formula & symmetry & system & experiment & method & remark & result \\
\hline
AgBi3Ge6O18 & P1 & - & - & DFT-r2SCAN & - & largest atomic moment 0.63 μB; magnetisation 0.00 T \\
orthorhombic NbNiSi(210) surface & Pnma & - & - & DFT-r2SCAN & on (210), N next to Nb, H to Nb and Ni & barrier to splitting adsorbed NH3 in r2SCAN 1.20 eV; energy of NH3's fragments side by side in r2SCAN -1.51 eV; transition-state energy for splitting NH3 in r2SCAN -0.136 eV \\
trigonal CaLa₂Cu₂Pb₂As₄ & P-3m1 & - & - & DFT-r2SCAN & - & net moment 0.00 μB per atom \\
rhombohedral Mg₂Ge₃O₈ & R-3m & - & - & DFT-r2SCAN & - & net moment 0.00 μB per atom \\
trigonal Cs₂₄Pr₈Sb₁₅O₄₅(BO₃) & P3m1 & - & - & DFT-r2SCAN & - & density 5.17 g/cm³; energy above competing phases 5 meV/atom \\
tetragonal RbLiZn₂O₃ & P4₂/mnm & - & - & the study of doping limits (r2SCAN, against HSE06's band edges) & - & p-type doping limit above the valence-band top 0.77 eV \\
Pb16Zr15MoO48 & P1 & - & - & DFT-HSE06 & - & calculated band gap 1.99 eV \\
cubic Nb₆AlSb & Pm-3 & - & - & DFT-r2SCAN & the magnetic order is undecided & largest atomic moment 0.11 μB; magnetisation 0.10 T; size of the spin polarisation at Fermi level 16 %; lead of parallel spins over the best other order 3 meV per magnetic atom \\
tetragonal magnesium indium telluride (MgIn₂Te₄) & I-4 & - & - & r2SCANh & - & energy of formation -0.68 eV per atom \\
Zr2O(PO4)2 & Cmce & - & - & an optimally tuned hybrid (PBE-based) & - & tuned share of exact exchange at short range 26.6 %; spread of the Wannier function that it's tuned on 1.33 Å² \\
tetragonal Al₂CS & I-42d & - & - & HSEsol & - & energy of formation -0.68 eV per atom \\
tetragonal TaPd & P4/nmm & - & - & DFT-PBEsol & - & density 14.81 g/cm³; energy above competing phases 4 meV/atom; states at Fermi level 0.53 per eV per atom \\
cubic Mn₅Al₈(100) surface & I-43m & - & - & DFT-r2SCAN & - & surface energy 1.60 J/m² \\
orthorhombic PdPt₄ & Immm & - & - & DFT-r2SCAN & - & energy of formation -0.02 eV per atom \\
tetragonal Ag₂MgSiS₄ & I-42m & - & - & r2SCAN+U, scaled to measurement & - & energy of Mn²⁺'s emission from r2SCAN+U 2.06 eV \\
orthorhombic TaFeB & Pnma & - & - & DFT-r2SCAN & - & largest atomic moment 2.00 μB; magnetisation 0.67 T; size of the spin polarisation at Fermi level 24 %; lead of parallel spins over the best other order 45 meV per magnetic atom \\
TaPd6Cu5 & Pmmm & - & - & DFT-r2SCAN & - & density 11.53 g/cm³; energy above competing phases 0 meV/atom; cohesive energy 4.58 eV/atom; states at Fermi level 0.30 per eV per atom \\
α-molybdenum monoboride(001) surface & - & sites: 1 & - & RPA, on RPBE's structures & - & adsorption energy of H in the RPA -0.16 eV \\
triclinic C₄H₄I₂ & P-1 & - & volume = 16.56 Å³/atom (90 K, diffraction) & r2SCAN+rVV10 & - & volume 16.2 Å³ per atom \\
hexagonal CaPd₂Al₃(11-20) surface & P6/mmm & - & - & DFT-r2SCAN & - & surface energy 1.29 J/m² \\
tetragonal Ga₂SbP & I-42d & - & - & G0W0 from r2SCAN (with r2SCAN's spin-orbit coupling added) & - & calculated least direct gap by G0W0 with spin-orbit coupling 1.54 eV; calculated excess of the least direct gap over the band gap by G0W0 with spin-orbit coupling 0.00 eV \\
orthorhombic V₂₀GaSi₄C₇(111) surface & Cmm2 & - & - & DFT-r2SCAN & - & surface energy 2.85 J/m² \\
rhombohedral Rh₃TlPbS₂ & R-3m & - & - & r2SCAN+rVV10 & - & volume 18.5 Å³ per atom \\
LaPd2Cu & Pnma & (211) surface & - & DFT-r2SCAN & - & work function 3.43 eV \\